SrFeRhP2 (I-4m2, no. 119) was studied in DFT (r2SCAN), where its volume equals 17.6 Å³ per atom. Nb6RuSn (Pm-3, no. 200) was studied in OFR2, where its volume equals 17.5 Å³ per atom. Within DFT (r2SCAN), ZnHfN2 (I-42d) is found to have a volume of 13.4 Å³ per atom. Within DFT (r2SCAN), elemental iron (Fm-3m, no. 225) (pressurized to 2.5 GPa) (remark: doubtful) is found to have a volume of 9.9 Å³ per atom. Measurements on Fe (Fm-3m) at ambient pressure find a volume of 11.58 Å³/atom (diffraction). Within r2SCAN0, Ag2HgGeS3Te (Cm, no. 8) (ε_biax = +3% in the (001) plane) is found to have a volume of 25.3 Å³ per atom. Be2CdZnTe4 (P3m1, no. 156) was studied in DFT (r2SCAN), where its volume equals 27.1 Å³ per atom. NaCd2AlSe3S (Cm, no. 8) was studied in DFT-LDA, where its volume equals 25.4 Å³ per atom. Within DFT (PBEsol), Ta5W (P-3m1, no. 164) is found to have a volume of 17.3 Å³ per atom. MoZn3 (Pmm2, no. 25) was studied in r2SCAN+rVV10, where its volume equals 14.3 Å³ per atom. LiHf4InC2 (P-6m2, no. 187) was studied in SevenNet-0 (machine-learned potential), where its volume equals 18.3 Å³ per atom. Within optPBE-vdW, CdAlAsO (Pca21) is found to have a volume of 19.8 Å³ per atom. Within PET-MAD-S 1.6 (machine-learned potential), Ta2NbAu6 (R-3m, no. 166) is found to have a volume of 17.1 Å³ per atom. Sr2ZrFeO6 (Fm-3m, no. 225) was studied in MS-B86bl (remark: doubtful), where its volume equals 12.5 Å³ per atom. CsKPb2O3 (C2, no. 5) was studied in hybrid DFT (HSE06), where its volume equals 25.3 Å³ per atom. Sc3In2GaN6 (Amm2, no. 38) was studied in SevenNet-l3i5 (machine-learned potential), where its volume equals 11.8 Å³ per atom. Li3AuCl4 (R3m, no. 160) was studied in DFT-LDA, where its volume equals 20.0 Å³ per atom. SrCdCu4O6 (Pmm2, no. 25) was studied in DFT (PBEsol), where its volume equals 12.4 Å³ per atom. Within DFT (r2SCAN), Cs2KInBr4 (P2/m, no. 10) (pressurized to 1.5 GPa) is found to have a volume of 38.8 Å³ per atom. RbZnGaBr6 (P312, no. 149) was studied in r2SCAN+D3(BJ)+SOC, where its volume equals 32.4 Å³ per atom. Within MACE-MPA-0 (machine-learned potential), wurtzite cadmium(II) selenide (ε_[11-20] = -0.75%, uniaxial) is found to have a volume of 30.2 Å³ per atom. As measured, unstrained CdSe (P63mc) has a volume of 28.05 Å³/atom (diffraction). ScZr2Mg (I-4m2, no. 119) was studied in DFT (r2SCAN), where its volume equals 22.8 Å³ per atom. Within DFT (PBEsol), Ca2Pd3Si (R-3m, no. 166) is found to have a volume of 17.7 Å³ per atom. Within DFT-LDA, Ba2ZnF6 (P-3m1, no. 164) (ε_[0001] = +1.5%, uniaxial) is found to have a volume of 13.5 Å³ per atom. Within optPBE-vdW, Mg2ZrS2O2 (Cm, no. 8) is found to have a volume of 18.0 Å³ per atom. Within r2SCAN+rVV10, WOF3 (Cmcm) (+2.4% biaxial strain in the (100) plane) is found to have a volume of 12.8 Å³ per atom. Within DFT (PBEsol), BaZnOTe (P63mc) is found to have a volume of 25.0 Å³ per atom. GaIn3As4 (P2/m, no. 10) was studied in PET-OMAD-S (machine-learned potential), where its volume equals 22.1 Å³ per atom. ThCr2Si2-type GdIr2Si2 (ε_biax = -1% in the (001) plane) was studied in DFT (PBEsol), where its volume equals 16.1 Å³ per atom. TaW3Ni2 (Fmm2, no. 42) was studied in SevenNet-l3i5 (machine-learned potential), where its volume equals 14.6 Å³ per atom. Within MACE-MPA-0+D3(BJ) (machine-learned potential), Cs2Pt (Fm-3m) is found to have a volume of 46.5 Å³ per atom. Within DFT (PBEsol), TaVMoRu (P4mm, no. 99) (ε_biax = +1.5% in the (100) plane) is found to have a volume of 15.1 Å³ per atom. InBiO2 (P63/mmc) was studied in SevenNet-0 (machine-learned potential), where its volume equals 17.5 Å³ per atom.